First-principles data

[optB88-vdW] CsCl-type rhodium aluminide, constrained to the RhGa lattice: average DOS within approximately ±0.2 eV of the Fermi level = 0.358 states/eV per atom, average Fermi velocity = 4.666 10⁵ m/s
[Stillinger-Weber (force field)] Zn2SSe (P3m1), -1% (0001) biaxial strain: energy difference ΔE with respect to the unstrained lattice = 1.857 meV/atom, ⟨σ∥⟩ (tension positive) = -1.448 GPa
[PBEsol] CdZnS2 (P3m1): mean atomic volume = 21.9 Å3/atom
[PET-MAD-S 1.6 (machine-learned potential)] YScGaN3 (P3m1): compression modulus = 187 GPa
[r²SCAN] HfTiN2 (P-6m2): average DOS within approximately ±0.2 eV of the Fermi level = 0.273 states/eV per atom
[r²SCAN] Ag (Fm-3m): electron-phonon resistivity at 300 K = 1.8 uOhm cm; vs experimental value: resistivity = 1.59 μΩ cm (DC)
[PBEsol] zinc blende aluminium arsenide (F-43m), uniaxially strained by -1% along [111]: lowest zone-center optical phonon frequency (negative if imaginary) = 355.0 cm⁻¹, mean κ_lat (T = 300 K) = 74.31 W/(m K), lattice contribution to the thermal conductivity normal to the c axis at 300 K = 75.06 W/(m K), c-axis κ_lat at 300 K = 72.81 W/(m K), orientation-averaged phonon thermal conductivity at 300 K for isotopically pure material = 74.31 W/(m K); vs experimental value: unstrained AlAs (F-43m): thermal conductivity = 84 W/(m K) (bulk, approximate value), thermal conductivity = 0.91 W/(cm K); unstrained AlAs (zincblende, F-43m): thermal conductivity = 0.91 W/(cm K) (300 K)
[LDA] zinc blende ZnO, at 8 gigapascals: mean atomic volume = 10.9 Å3/atom; vs experimental value: ZnO (P63mc) at ambient pressure: volume = 11.90 Å³/atom (298 K, diffraction)